Computed values

chalcopyrite CdGeAs2 (I-42d), at 2 GPa by HSE12s -> calculated energy band gap 0.7 eV [measured: CdGeAs2 (I-42d) at ambient pressure: band gap 0.53 eV]
Sc-Ti-Fe-Cu compound ScTi₅Fe₄Cu₂ (I4/mmm, #139) by GGA-PBEsol -> calculated energy band gap 0.0 eV
uranium diarsenide (Pnma, #62) by HSE12s -> calculated energy band gap 0.0 eV [measured: UAs2 (P4/nmm): band gap 0 eV (a metal, no gap)]
V₆Ti₂C₄AsP₃ (Cm, #8) by HSE -> calculated energy band gap 0.0 eV
LaZnGa (Imm2) by HSE -> calculated energy band gap 0.0 eV
CaGe₃Te₄ (Pm, #6) by HSE -> calculated energy band gap 0.8 eV
manganese cobalt fluoride (MnCoF₆) (R-3, #148) by HISS -> calculated energy band gap 3.1 eV
La-Zn-Cu compound La₂Zn₂Cu (C2/m, #12) by HSE -> calculated energy band gap 0.0 eV
Be₄Mg₂Se₃Te₃ (P3m1, #156), on the lattice of Cd2Be4Se3Te3 by GW (G0W0@HSE06) -> calculated energy band gap 2.6 eV
Ta-Nb compound Ta₅Nb₂ (I4/mmm, #139) by r²SCAN -> calculated energy band gap 0.0 eV
Pb7Bi2 (P-31m) by GGA-PBEsol -> calculated energy band gap 0.0 eV
copper(I) tetracyanoborate (P-43m, #215) by CAM-B3LYP -> calculated energy band gap 8.0 eV